When the (1 0 0) surface plane of intermetallic Sc2Co2Zn (Immm) (7.9 Å thick film) is calculated with r²SCAN, the calculated band-gap energy is 0.00 eV. We ran HSE06 on the (10-10) surface plane of intermetallic In2Sn7 (P-31m) (9.9 Å thick film) (remark: doubtful: the cells may differ in a second way, such as a distortion that only some of them made, so their differences needn't come from the stated change) and found that its work function is 3.92 eV. We ran TM on a Tl(In) center (next to 2 S) in Ba5In4S7Te4 (Imm2) (1 of 8 replaced) and found that its calculated largest gap near E_F is 1.241 eV and its calculated ε(lowest unoccupied) − ε(highest occupied) is 1.241 eV. When undoped Ba5In4S7Te4 (Imm2) is measured, the band gap is 2.13 eV (optical absorption edge). When a W(Cr) center (site 1 of 2) in trichromium dicarbide (Cmcm) (1 of 18 replaced) is calculated with r2SCAN+rVV10, the substitution energy E_sub is 0.69 eV. When intermetallic Ta5Pd (Cmmm) is calculated with GGA-PBEsol, the average DOS within approximately ±0.2 eV of the Fermi level is 0.859 states/eV per atom. When NbW4CrN6 (niobium tungsten chromium nitride) (P-6m2) is calculated with PBEsol+DMFT (remark: not the ground state), the long-time d-shell moment in the paramagnet (maximum over sites) is 4.283 Bohr magnetons and the largest equal-time local magnetic moment of any d shell is 4.375 Bohr magnetons. We ran LDA on the (1 1 0) surface plane of Sn5SSe4 (C2/m) (7.9 Å thick film) and found that its VBM depth below vacuum is 4.61 eV. We ran GGA-PBEsol on the (110) surface of NbRu2Al (P4/mmm) (6.5 Å film) and found that its average DOS within approximately ±0.2 eV of the Fermi level is 0.784 states/eV per atom. We ran GGA-PBEsol on Al6PAs4Sb (Pm) and found that its calculated largest gap near E_F is 0.768 eV and its calculated ε(lowest unoccupied) − ε(highest occupied) is 0.768 eV. We ran r²SCAN on a Pd(Ru) center in pyrite-type ruthenium oxide (1 of 8 replaced) and found that its a-axis lattice constant is 4.849 Å, its ⟨d_NN⟩ (dopant site, 6-fold coordination) is 2.057 Å and its relative change in volume per atom is 0.651 %. We ran GGA-PBEsol on a Te(Br) center in NaIBr2 (P6_3/mmc) (1 of 16 replaced) and found that its calculated largest gap near E_F is 0.801 eV and its calculated ε(lowest unoccupied) − ε(highest occupied) is 0.000 eV. We ran HSE06 on Sc7CBr12 (R3) (remark: doubtful: the cells may differ in a second way, such as a distortion that only some of them made, so their differences needn't come from the stated change) and found that its average DOS within approximately ±0.4 eV of the Fermi level is 0.300 states/eV per atom.